First-principles data

Formula & Space group & Case & Theory & Remark & Result & experimental value \\
\hline
ZnSnAs2 & I-42d & on the lattice of ZnGeAs2 & WC & - & Hill shear modulus 29.15 GPa; VRH Young's modulus 79.73 GPa; elastic stiffness constant C$_{11}$ 125.3 GPa; elastic stiffness constant C$_{12}$ 88.69 GPa; elastic stiffness constant C$_{13}$ 87.98 GPa & unstrained ZnSnAs2 (I-42d): Young's modulus = 98 GPa \\
rhombohedral Sb & R$\bar{3}$m & -2.4% biaxial strain in the (0001) plane & DFT (PBE) & doubtful: the k-mesh, or the interpolation on it, may be too coarse & density of states N(E) averaged over approximately E$_{F}$ ± 0.2 eV 0.184 states/eV per atom & - \\
trigonal Cd$_{2}$ZnS$_{2}$Se & P3m1 & - & DFT (PBE) & - & a 4.133 Å; c 10.26 Å; density ρ 4.740 g/cm^3; average nearest-neighbor distance 2.513 Å & - \\
delta-WN & P$\bar{6}$m2 & +2.4% uniaxial strain along [1-100] & PET-MAD-S 1.6 (machine-learned potential) & - & volume 10 Å³ per atom & unstrained WN (P-6m2): volume = 10.23 Å³/atom (diffraction) \\
MoRuN2 & Pnnm & - & DFT (PBEsol) & - & calculated VBM–CBM gap 0.0 eV & - \\
rhombohedral InGaNAs & R3m & - & DFT-LDA & - & enthalpy of formation -0.2 eV/atom & - \\
GeSnO4 & P-4m2 & on the lattice of HfSnO4 & DFT (PBE) & - & average nearest-neighbor distance 2.005 Å; ⟨d⟩ from the Ge site to its 4 NNs 1.980 Å & - \\
orthorhombic ordered SnS$_{0.5}$Se$_{0.5}$ & Amm2 & on the lattice of Pb2SSe & r²SCAN+rVV10 & - & CBM effective mass 0.17 mₑ & - \\
trigonal CdZnSeTe & P3m1 & -3% uniaxial strain along [1-100] & PET-MAD-S 1.6 (machine-learned potential) & - & lowest ω$_{opt}$(Γ) (< 0 if imaginary) 39.40 cm⁻¹ & - \\
C & - & two-dimensional structure, +1% uniaxial strain in its plane, at right angles to a shortest lattice vector & revPBE & - & lowest ω$_{opt}$(Γ) (< 0 if imaginary) 861.5 cm⁻¹ & - \\
ordered Sn$_{0.5}$Ge$_{0.5}$Se & - & two-dimensional structure, +4% biaxial strain in its plane & rev-vdW-DF2 & - & lowest ω$_{opt}$(Γ) (< 0 if imaginary) 58.64 cm⁻¹ & - \\
orthorhombic ScZrCo$_{2}$In & Cmmm & at 2.5 GPa & DFT-LDA & - & volume 16 Å³ per atom & - \\
WC-type NbN & - & at 12 GPa & DFT (PBEsol) & - & density of states N(E) averaged over approximately E$_{F}$ ± 0.2 eV 0.119 states/eV per atom; ħω_p (directional average) 1.828 eV; c-axis Drude plasma frequency 1.558 eV; mean ρ$_{0}$ × λ over crystal directions 50.74 10⁻¹⁶ Ω m²; in-plane ρλ product 45.52 10⁻¹⁶ Ω m²; ρ$_{0}$ × λ (∥ c) 65.86 10⁻¹⁶ Ω m² & NbN (Fm-3m): plasma energy = 10.6 eV (film, ellipsometry) \\
orthorhombic Ti$_{2}$PdPtGeSi & Pmm2 & - & GW (G0W0 from PBE) & - & calculated minimum direct energy gap 1.074 eV & - \\
NbP & I41md & - & r2SCAN meta-GGA & - & volume 16 Å³ per atom & - \\
InGaN2 & P3m1 & +4.5% biaxial strain in the (0001) plane & DFT (PBEsol) & - & E$_{strained}$ − E$_{unstrained}$ 44.98 meV/atom; average in-plane stress (tensile positive) 11.30 GPa & - \\
trigonal LiInS$_{2}$ & P3m1 & - & DFT (PBE) & - & lowest ω$_{opt}$(Γ) (< 0 if imaginary) 60.78 cm⁻¹ & - \\
tetragonal Fe$_{2}$Ni & I4/mmm & -0.8% biaxial strain in the (001) plane & DFT (PBE) & - & (001) out-of-plane strain 0.709 % & - \\
rhombohedral Ga$_{7}$P$_{3}$Sb$_{4}$ & R3m & +1% uniaxial strain along [0001] & DFT (PBEsol) & - & volume 25 Å³ per atom & - \\
Mg2TiHfO6 & R3 & - & GW (G0W0 from PBEsol) & - & calculated VBM–CBM gap 6.1 eV & - \\
rhombohedral InSbSe$_{2}$Te & R3m & on the lattice of BiSbSe2Te & HSE03 & - & calculated minimum direct energy gap 1.201 eV & - \\
trigonal PrSmO$_{3}$ & P3m1 & - & DFT (PBEsol) & - & volume 14 Å³ per atom & - \\
trigonal GeSSe & P3m1 & - & rSCAN & doubtful: it includes the strain energy of another functional's geometry & enthalpy of formation -0.2 eV/atom & - \\
tetragonal EuSn$_{3}$ & P4/mmm & - & DFT (PBEsol) & - & density of states N(E) averaged over approximately E$_{F}$ ± 0.4 eV 0.941 states/eV per atom; maximum local spin moment 6.721 Bohr magnetons & - \\
V6GaSn & Pm-3 & spins alternating (111) planes & SCAN & doubtful: it includes the strain energy of another functional's geometry & energy difference E − E$_{FM}$ (reference initialized as FM) 2.62 meV per V atom & - \\
wurtzite InP & - & - & GW (G0W0 from PBEsol) & - & calculated minimum direct energy gap 1.208 eV & InP (P63mc): band gap = 1.42 eV (nanostructure, 300 K, photoluminescence) \\
monoclinic Zr$_{2}$TiSnS$_{8}$ & P2/m & - & DFT-LDA & - & bulk elastic modulus 47 GPa & - \\
NbGe & Fm-3m & - & DFT (PBEsol) & - & density ρ 7.832 g/cm^3; average nearest-neighbor distance 2.599 Å; a 5.197 Å; ⟨d⟩ from the Nb site to its 6 NNs 2.599 Å & - \\
rhombohedral InGa$_{2}$AlO$_{6}$ & R3 & - & MACE-MPA-0 (machine-learned potential) & - & bulk elastic modulus 184 GPa & - \\
rhombohedral ordered Mg$_{0.5}$Zn$_{0.5}$O & R$\bar{3}$m & +1.5% biaxial strain in the (0001) plane & DFT (PBE) & - & CBM effective mass 0.26 mₑ & - \\
trigonal TiSnS$_{4}$ & P3m1 & - & MACE-MPA-0+D3(BJ) (machine-learned potential) & - & elastic stiffness constant C$_{44}$ 11.19 GPa; Voigt-Reuss-Hill Poisson ratio ν$_{VRH}$ 0.263 & - \\
alpha-ZrSi & Pnma & - & DFT-LDA & - & density of states N(E) averaged over approximately E$_{F}$ ± 0.2 eV 0.255 states/eV per atom; Hill shear modulus 103.3 GPa; VRH Young's modulus 254.7 GPa; Voigt-Reuss-Hill Poisson ratio ν$_{VRH}$ 0.232; v$_{L}$ (polycrystal) 7.114 km s⁻¹; transverse sound velocity v$_{t}$ of the polycrystalline aggregate 4.201 km s⁻¹ & - \\